compound; space group; case; functional; remark; volume [Å³/atom]; observed
CsCl-type TlI; -; -; DFT-LDA; -; 34.3; volume 36.99 Å³/atom (diffraction)
B2 RuSi; -; -; DFT (PBEsol); -; 12.3; -
Sr₂SnTiO₆; No. 225; at 15 gigapascals; DFT (PBEsol); -; 11.7; -
Cs2CdHgF6; Fm-3m; -; PET-MAD-S 1.6 (machine-learned potential); -; 18.6; -
CaTiO₂S; No. 123; -; r2SCAN meta-GGA; -; 14.8; -
NiZr; No. 221; -; SevenNet-0 (machine-learned potential); -; 16.6; NiZr (Cmcm): volume 16.65 Å³/atom (diffraction)
SrZn₂Ge₂; No. 139; at 0.5 gigapascals; DFT (PBEsol); -; 19.8; -
CsAgO; No. 63; -; DFT (PBE); -; 32.1; CsAgO (I4/m): volume 27.01 Å³/atom (diffraction)
LiTiPO₅; No. 62; -; CHGNet 0.3.0 (machine-learned potential); -; 11.0; volume 10.67 Å³/atom (diffraction)
B2 CuPd; -; -2% isotropic strain within the (001) plane; DFT (PBEsol); -; 12.9; unstrained CuPd (Pm-3m): volume 13.34 Å³/atom (diffraction)
rutile NiF2; P42/mnm; -; PET-OMat-S (machine-learned potential); -; 11.5; volume 11.11 Å³/atom (diffraction)
GeSe; P63mc; -; rVV10; -; 29.8; GeSe (Pnma): volume 22.91 Å³/atom (diffraction)
ScPb₂TaO₆; No. 25; +2% uniaxial strain parallel to [001]; DFT (PBE); -; 14.3; -
SrPt₂As₂; No. 129; -; DFT (PBEsol); -; 19.6; -
IrNi2GeSi2; Pm; -; DFT (PBEsol); -; 12.6; -
Ti₃Hf₂C₂N₃; No. 139; +0.8% isotropic strain within the (001) plane; PET-OMat-S (machine-learned potential); -; 11.0; -
ZrTi₃Si₄; No. 6; -; DFT-LDA; -; 15.0; -
CrMoN₂; No. 164; -; PET-OMat-S (machine-learned potential); -; 9.3; -
W₄TaN₅; No. 87; at 3 gigapascals; r2SCAN meta-GGA; -; 10.5; -
Ba₂NiMoS₆; No. 225; -; DFT (PBEsol); -; 20.6; -
NaCeO₂; No. 141; -; MACE-MPA-0 (machine-learned potential); -; 15.7; -
IrCu; No. 123; -; DFT (PBE); -; 13.4; -
Ge₃Si; No. 156; -; DFT (PBE); -; 23.0; -
HgZn₃S₂Se₂; No. 8; -0.75% uniaxial strain parallel to [100]; Stillinger-Weber (force field); -; 22.5; -
Cd₆S₂Se₃Te; No. 157; -; DFT (PBEsol); -; 27.9; -
Hf₃ZrO₈; No. 38; -; MACE-MPA-0 (machine-learned potential); -; 11.4; -
GaAlN₂; No. 156; -; PET-OMAD-S (machine-learned potential); -; 10.9; -
WC2; P6222; -; AM05; -; 8.6; -
Pb3SnS4; P4/mmm; -; MACE-MPA-0 (machine-learned potential); -; 26.7; -
SiGe; No. 119; -; GFN1-xTB (tight binding); -; 17.9; -
L12 Cu3Ag; Pm-3m; -2% biaxial strain in the (001) plane; PET-OMat-S (machine-learned potential); -; 13.2; -
InAlAsN; No. 25; -1.5% isotropic strain within the (001) plane; PET-OMAD-S (machine-learned potential); doubtful: it relaxed to a cell whose proportions differ from the given one's by over 8%; 18.0; -